Calculated properties

Calculations on C₃N₁₀Sc₆ in R3̄m with r2SCAN yield an atomic volume of 12.0 Å³ per atom.
With r2SCAN+rVV10, we obtain for W2TeS3 in P63/mmc an atomic volume of 20.2 Å³ per atom.
With r2SCAN+rVV10, we obtain for SiTe2 in I41/a an atomic volume of 40.1 Å³ per atom.
With r2SCAN, we obtain for CrFePt2 in P4/mmm an atomic volume of 14.2 Å³ per atom.
Calculations on Al₃N₄Sc in Pmn2₁ with r2SCAN yield an atomic volume of 11.3 Å³ per atom.
Calculations on rutile vanadium dioxide in P4₂/mnm with r2SCAN yield an atomic volume of 9.7 Å³ per atom. As measured, it has a volume of 9.77 Å³/atom (diffraction).
With r2SCAN, we obtain for orthorhombic lutetium tungstate an atomic volume of 20.2 Å³ per atom.
With r2SCAN, we obtain for Cd₂LuRh₂ in I4/mmm an atomic volume of 18.0 Å³ per atom.
With r2SCAN, we obtain for MgNSbTh in R3̄m an atomic volume of 23.0 Å³ per atom.
Calculations on La2RhO4 in Cmce with r2SCAN yield an atomic volume of 14.6 Å³ per atom.
With r2SCAN, we obtain for GeTiY in I4/mmm an atomic volume of 21.2 Å³ per atom. Experimentally, GeTiY (I4/mmm) has a volume of 20.85 Å³/atom (diffraction).
With HSE06, we obtain for B₃Ba₅KO₉Te in I4/mcm an atomic volume of 18.6 Å³ per atom.
With r2SCAN+rVV10, we obtain for CuAu-ordered InGaSb2 in P-4m2 an atomic volume of 31.6 Å³ per atom.
Calculations on O₄TiV in Pca2₁ with r2SCAN yield an atomic volume of 10.1 Å³ per atom.
Calculations on BaNiO₂ in P3₁21 with r2SCAN+U yield an atomic volume of 16.6 Å³ per atom. In the lab, BaNiO2 (Cmcm) shows a volume of 15.58 Å³/atom (diffraction).
With HSE06, we obtain for Cl₃₆MnNa₁₈V₅ in P2 an atomic volume of 26.4 Å³ per atom.